First-principles data

Cd2Zn3O5 [#8], uniaxially strained by +1.2% along [100] by DD-RSH-CAM => calculated smallest direct gap 2.447 eV; vs measured: Cd0.4Zn0.6O (alloy, wurtzite, P63mc): optical gap 2.95 eV (direct, electrodeposited polycrystalline film, optical transmission)
rutile SnO2 [P42/mnm] by evGW@r2SCAN => calculated smallest direct gap 3.653 eV; vs measured: band gap 3.6 eV (n-type)
Sr6SnS8 [#225] by HSE06 hybrid DFT => calculated smallest direct gap 2.118 eV, direction-averaged hole mass m_h (harmonic mean) 0.647 m_0
Ga2B2P3Sb [#160] by HISS => calculated smallest direct gap 1.636 eV
ScAlN2 [#166], P = 5 GPa by r2SCAN meta-GGA => calculated smallest direct gap 2.992 eV
CdHgZn2Te4 [#8], uniaxially strained by -1% along [100] by HSE06 hybrid DFT => calculated smallest direct gap 1.256 eV, E_strained − E_unstrained 0.625 meV per atom, tension-positive uniaxial stress -0.623 GPa
Zn5Se4Te [#119], (100)-plane biaxial strain: -1% by HSEsol => calculated smallest direct gap 2.011 eV, E_strained − E_unstrained 1.759 meV per atom, average in-plane stress (tensile positive) -1.216 GPa
Cd2Sn2As2BiSb [#5], uniaxially strained by +1.2% along [100] by HSE06 hybrid DFT (remark: doubtful: the gap is so narrow that the bands may be crossed or inverted) => calculated smallest direct gap 0.109 eV
MgGeN2 [#166] by N12 => calculated smallest direct gap 3.083 eV; vs measured: MgGeN2 (Pna21): band gap 4.28 eV (film, optical transmittance)
CsZn2GaSe4 [I222] by r2SCAN meta-GGA => calculated smallest direct gap 2.231 eV
Sc2InAl2N5 [#12], (001)-plane biaxial strain: +1% by DFT-LDA => calculated smallest direct gap 1.879 eV
SrSb2SnO6 [R3], +1.5% uniaxial strain along [0001] by HSE06 hybrid DFT => calculated smallest direct gap 4.282 eV
MgAgCl3 [#162], (11-20)-plane biaxial strain: +1.2% by DFT-LDA => calculated smallest direct gap 3.199 eV
In5Ga2P5As2 [#160], (0001)-plane biaxial strain: -1.5% by HSE06 hybrid DFT => calculated smallest direct gap 0.950 eV, E_strained − E_unstrained 5.360 meV per atom, average in-plane stress (tensile positive) -2.344 GPa
YNbSe4 [#88] by AM05 => calculated smallest direct gap 0.442 eV
Al3P2As [#186] by RS-DDH => calculated smallest direct gap 2.859 eV
PbCO2Cl [#12] by MN15 => calculated smallest direct gap 6.204 eV
NaCaLaF6 [#143] by WC => calculated smallest direct gap 6.847 eV
SnS [#36], (001)-plane biaxial strain: -1.5% by r2SCANh => calculated smallest direct gap 1.809 eV; vs measured: unstrained SnS (orthorhombic, Pnma): smallest direct gap 1.3 eV
alpha-quartz GeO2 by M06 => calculated smallest direct gap 5.887 eV; vs measured: band gap 6.6 eV (hexagonal, quartz type)
HgZnSe2 [#8] by r2SCAN+SOC => calculated smallest direct gap 0.303 eV
InGaAl4P6 [#156], (0001)-plane biaxial strain: -2% by HSE06 hybrid DFT => calculated smallest direct gap 2.523 eV
Sc2AlN3 [#12] by GW (G₀W₀@PBE) => calculated smallest direct gap 2.324 eV
InAl3P2Sb2 [#35] by r2SCANh => calculated smallest direct gap 1.279 eV